{"formula": "ScZn3InO6", "sg": "R3m", "xc": "r2SCAN+D3(BJ)-ATM", "calculated smallest direct gap [eV]": 1.842}
{"formula": "omega-phase Ti", "case": "ε_[1-100] = +2.4%, uniaxial", "xc": "DFT (LDA)", "remark": "doubtful: the average over energy may be far from the value at the Fermi level itself, and can even change the other way", "density of states within about 0.2 eV of the Fermi level [states/eV per atom]": 1.005}
{"formula": "chalcopyrite AlAgTe2", "case": "(110) plane strained biaxially by +1.6%, remaining dimensions unchanged", "xc": "r2SCAN+D3(BJ)", "energy relative to the unstrained cell [meV/atom]": 5.214, "mean in-plane stress, positive in tension [GPa]": 1.674}
{"formula": "BiF3", "sg": "Cmcm", "xc": "HSE06+D3", "calculated band gap [eV]": 6.39}
{"formula": "CuNb2CS2", "sg": "P3m1", "xc": "DFT-PBEsol", "remark": "without LO-TO splitting", "highest zone-center phonon [cm⁻¹]": 642}
{"formula": "W4C2SiGe", "sg": "P-6m2", "xc": "DFT-r2SCAN", "density of states within about 0.2 eV of the Fermi level [states/eV per atom]": 0.462}
{"formula": "Al3Cr", "sg": "I4/mmm", "xc": "PET-OMat-S (machine-learned potential)", "remark": "not the ground state", "lowest optical phonon at the zone centre (negative if imaginary) [cm⁻¹]": 227.4}
{"formula": "InLiS2", "sg": "R-3m", "lab value": "InLiS2 (Pna21): volume 22.43 Å³/atom (diffraction)", "xc": "LAK", "volume [Å³ per atom]": 19.4}